Task: estimate the AM05 result for the (1 0 0) surface of NiAu₄ (I4/m) (film thickness 9.5 Å).
Answer: N(E) within ~0.2 eV of EF 0.641 states/eV per atom

Task: estimate the LDA result for MgVN2 (R-3m).
Answer: N(E) within ~0.2 eV of EF 0.584 states/eV per atom, mean magnitude of the group velocity on the Fermi surface 2.758 10⁵ m/s, spin polarisation in the vicinity of the Fermi level 14.31 % and largest local spin magnetic moment μ_spin 0.275 μ_B

Task: estimate the LDA result for the (0 0 1) surface of SiGe (C2/m) (H-capped slab of thickness 13.4 Å) (remark: doubtful: the cell's symmetry or starting geometry may have kept it from a lower structure).
Answer: conduction band minimum below the vacuum level 3.85 eV

Task: estimate the GAM result for Zn₃SeTe₂ (Cc).
Answer: directionally averaged hole effective mass (harmonic mean) 0.254 mₑ

Task: estimate the vdW-DF-cx result for a phosphorus atom occupying an oxygen lattice site (site 6 of 8) in Ga₃AlSiO₈ (Cm) (1 out of 16).
Answer: net magnetic moment of the simulation cell (spin only) 1 μ_B and largest local spin magnetic moment μ_spin 0.330 μ_B

Task: estimate the r2SCAN result for the (100) surface of Tl2MnSnTe4 (I-42m) (12.6 Å film) (remark: not the ground state).
Answer: surface energy σ 0.18 J/m^2

Task: estimate the r2SCAN result for the (1 0 0) surface of NbCu₂ (I4/mmm) (film thickness 8.1 Å).
Answer: surface energy σ 2.23 J/m^2

Q: What does r2SCAN+SOC give for a cadmium atom occupying a silver lattice site in La₂AgBi (P4/mmm) (1 out of 8)?
A: The N(E) within ~0.4 eV of EF is 0.846 states/eV per atom.

Q: What does r2SCAN give for a bismuth atom occupying a strontium lattice site in SrO₂ (Cmcm) (1 out of 12)?
A: The net magnetic moment of the simulation cell (spin only) is 1 μ_B and the largest local spin magnetic moment μ_spin is 0.359 μ_B.

Q: What does r2SCAN+SOC give for a silicon atom occupying a gallium lattice site (5-fold site) in KGa₃ (F222) (1 out of 18) (remark: doubtful: it includes the strain energy of another functional's geometry)?
A: The ΔE_sub is 0.77 eV.

Task: estimate the PET-OMat-S (machine-learned potential) result for an arsenic atom occupying a germanium lattice site (site 4 of 4) in Ge₄C (P-1) (1 out of 24).
Answer: ΔE_sub -0.03 eV

Q: What does LDA give for a two-dimensional structure of Hf₂TaSe₆ (C2/m) (1-layer slab)?
A: The N(E) within ~0.2 eV of EF is 0.330 states/eV per atom.

Task: estimate the HSE03 result for a (010) film of SrAg2In5 (about 12 Å thick (on the ordered crystal's own axes), with Pb for the outermost In).
Answer: work function φ 3.66 eV

Q: What does PET-OMat-S (machine-learned potential) give for the (1 0 0) surface of Ga₅P₃As₂ (C2) (film thickness 13.1 Å)?
A: The surface energy σ is 0.98 J/m^2.

Task: estimate the r2SCAN+D3(BJ) result for HfTaTi2Se8 (C2/m).
Answer: a-axis length 12.27 Å, lattice parameter b 7.173 Å, unit-cell parameter c 8.708 Å, density ρ 6.623 g/cm3, average nearest-neighbor distance ⟨dNN⟩ 2.574 Å and cell angle beta (conventional cell) 134.6 deg

Task: estimate the EV93 result for the (0 0 1) surface of PtPd₃Ag₂ (P2₁/m) (film thickness 8.4 Å).
Answer: work function φ 4.11 eV

Q: What does r2SCAN give for the (1 0 0) surface of TaGeSb (P4/nmm) (film thickness 11.1 Å)?
A: The N(E) within ~0.2 eV of EF is 0.525 states/eV per atom.

Q: What does LDA give for HfZrVS6 (P312)?
A: The net magnetic moment μ is 0.11 Bohr magnetons per atom.

Q: What does HSE06 give for the (1 0 0) surface of V₅Ge (Cmmm) (film thickness 8.2 Å) (remark: doubtful: it includes the strain energy of another functional's geometry)?
A: The surface energy σ is 2.63 J/m^2.

Task: estimate the r2SCAN0 result for La3YO6 (R-3).
Answer: computed widest gap in the density of states around EF 6.368 eV and computed E_LUMO − E_HOMO 6.368 eV

Task: estimate the LDA result for a two-dimensional structure of Sn₃ZnO₄ (Amm2) (number of layers: 3) (remark: doubtful).
Answer: conduction band minimum below the vacuum level 3.24 eV

Q: What does vdW-DF-cx give for the (1 1 0) surface of Y₄ScSe₄ (I4/m) (film thickness 18.5 Å)?
A: The work function φ is 2.98 eV.

Q: What does TASK give for AgAlS₂ (P3m1)?
A: The computed widest gap in the density of states around EF is 3.130 eV and the computed E_LUMO − E_HOMO is 3.130 eV.
Experiment gives AgAlS2 (I-42d) a band gap of 3.13 eV (single crystal, room-temperature gap).

Q: What does HSE06 give for Nb5WC3 (P3m1)?
A: The N(E) within ~0.4 eV of EF is 0.297 states/eV per atom.

Task: estimate the rev-vdW-DF2 result for the (1 0 0) surface of SrRh₂Sn₂ (I4/mmm) (film thickness 4.4 Å).
Answer: work function φ 4.09 eV

Q: What does PBE0+SOC give for BeZn₂TeSe₂ (Cm)?
A: The mean atomic volume is 22.9 Å^3/atom.

Q: What does PBEsol give for a chlorine atom occupying a fluorine lattice site (2-fold site) in CaAg₅F₈ (I-4) (1 out of 16)?
A: The unit-cell parameter c is 8.181 Å, the mean shortest interatomic distance from the doping site is 2.397 Å and the per-atom volume change ΔV/V0 is 4.308 %.

Task: estimate the r2SCAN result for neutral oxygen in an interstitial position in ScHf₂Pt₉ (P4/mmm) (24-atom host supercell).
Answer: N(E) within ~0.4 eV of EF 0.418 states/eV per atom

Task: estimate the r2SCAN result for the (10-11) surface of Lu₂O₃ (R-3c) (film thickness 9.2 Å).
Answer: conduction band minimum below the vacuum level 2.01 eV
In experiments on Lu2O3 (Ia-3), the electron affinity is 2 eV.

Task: estimate the PBEsol result for Al substituting for Ga in Ti3GaC (R-3m) (1 in 7).
Answer: ΔE_sub 0.24 eV

Task: estimate the LDA result for the (1 0 0) surface of TiPt₈ (I4/mmm) (film thickness 16.6 Å).
Answer: work function φ 5.44 eV

Task: estimate the rVV10 result for Li2RuBr6 (P-31m).
Answer: elastic modulus C13 8.58 GPa, elastic modulus C33 30.81 GPa, elastic modulus C44 4.50 GPa, largest local spin magnetic moment μ_spin 1.313 μ_B and Poisson's ratio from the Hill-averaged bulk and shear moduli 0.303